DFT results

According to GGA-PBE, LuScTa2O8 (P2, no. 3) (+0.8% biaxial strain in the (001) plane) has a length of lattice vector a of 4.959 Å, a lattice parameter b of 5.822 Å, a c lattice constant of 5.168 Å, a mass per unit volume of 7.905 g/cm^3, an average nearest-neighbour interatomic distance of 1.978 Å and a shortest O–X distance (X in the first shell) of 1.906 Å.
According to PET-MAD-S 1.6 (machine-learned potential), Si2GeSn (R3m, no. 160) (+0.5% uniaxial strain along [0001]) has a volume per atom of 24.2 Å³/atom.
At the SevenNet-l3i5 (machine-learned potential) level, InAlAsBi (R3m, no. 160) shows a lowest q = 0 optical phonon frequency ν_opt (minus sign if imaginary) of 33.72 1/cm.
According to GGA-PBE, ferroelectric orthorhombic zirconia (-3.6% biaxial strain in the (100) plane) has an electron band mass of 1.09 m0.
According to GGA-PBEsol, GaBP2 (P-4m2, no. 115) has an enthalpy of formation of -0.20 eV/atom.
At the SevenNet-l3i5 (machine-learned potential) level, InHF2 (P4/mmm, no. 123) shows a volume per atom of 17.9 Å³/atom.
At the GGA-PBEsol level, In6P5As (Pm) (+2% biaxial strain in the (001) plane) shows a length of lattice vector a of 7.384 Å, a lattice parameter b of 4.267 Å, a c lattice constant of 10.12 Å, a mass per unit volume of 4.786 g/cm^3, an average nearest-neighbour interatomic distance of 2.561 Å and a shortest In–X distance (X in the first shell) of 2.547 Å.
According to r²SCAN, rhombohedral Al4C3 (R-3m) (-1.5% biaxial strain in the (0001) plane) has a volume per atom of 11.1 Å³/atom. Experimentally, unstrained Al4C3 (R-3m) has a volume of 11.42 Å³/atom (diffraction).
According to optB88-vdW, SiSSe (P3m1, no. 156) has a shear modulus (VRH average) of 27.62 GPa, a modulus of elasticity (Hill average) of 68.38 GPa, a c11 of 167.0 GPa, a c12 of 41.53 GPa and a c13 of 10.81 GPa.
At the GGA-PBEsol level, Cu2FeSnSe4 (I-42m) (+1.5% biaxial strain in the (001) plane) shows a magnetic moment per atom of 0.00 μ_B/atom.
According to r²SCAN, PbCaHfZrO6 (F-43m, no. 216) has a volume per atom of 14.0 Å³/atom.
At the GGA-PBE level, cubic perovskite CaNbO3 (Pm-3m, no. 221) shows a mass per unit volume of 4.621 g/cm^3, an average nearest-neighbour interatomic distance of 2.177 Å, a length of lattice vector a of 4.021 Å and an average Ca-site bond length (12 nearest neighbors) of 2.844 Å.
According to r²SCAN, NiO (P63/mmc) has a largest on-site spin moment of 1.545 Bohr magnetons. As measured, NiO (Fm-3m) has an ordered moment of 2 μB (for Ni, bulk).
At the rev-vdW-DF2 level, HgTeWO6 (P-421m) shows an enthalpy of formation of -1.48 eV/atom.
At the CHGNet 0.3.0+D3(BJ) (machine-learned potential) level, zinc-blende aluminum nitride shows a volume per atom of 10.4 Å³/atom. Experimentally, AlN (P63mc) has a volume of 10.43 Å³/atom (diffraction).
At the r²SCAN level, Ti2NbCo8Cu (Pmm2, no. 25) (-2% biaxial strain in the (001) plane) shows a calculated electronic band gap of 0.00 eV.
At the HSE level, ZnGeN2 (R3m) shows a calculated electronic band gap of 0.33 eV. In the lab, ZnGeN2 (orthorhombic, Pna21) shows a band gap of 3.3 eV.
At the PET-OMat-S (machine-learned potential) level, Bi2FeAlO6 (C2/m) (remark: without LO-TO splitting) shows a maximum zone-center phonon frequency (no LO-TO splitting) of 691 1/cm.
At the LDA level, Pt (Fm-3m) shows a c44 of 85.65 GPa. As measured, it has a C44 of 76.5 GPa (fcc).
According to MS2, merenskyite (palladium ditelluride) has an average DOS within approximately ±0.2 eV of the Fermi level of 0.465 states/eV per atom and a mean magnitude of the group velocity on the Fermi surface of 6.681 10⁵ m/s.
According to MACE-MPA-0 (machine-learned potential), In2Al3BN6 (P3m1, no. 156) has a lowest q = 0 optical phonon frequency ν_opt (minus sign if imaginary) of 55.07 1/cm.
At the PET-OMAD-S (machine-learned potential) level, TlGaPAs (R3m, no. 160) (on the lattice of InGaPAs) (remark: without LO-TO splitting) shows a maximum zone-center phonon frequency (no LO-TO splitting) of 348 1/cm.
At the MACE-MPA-0+D3(BJ) (machine-learned potential) level, KLaHf2O6 (Pmm2, no. 25) shows a bulk modulus B of 154 GPa.
At the GGA-PBE level, AgSbSeTe (P3m1) (+2% biaxial strain in the (0001) plane) shows a volume per atom of 27.4 Å³/atom.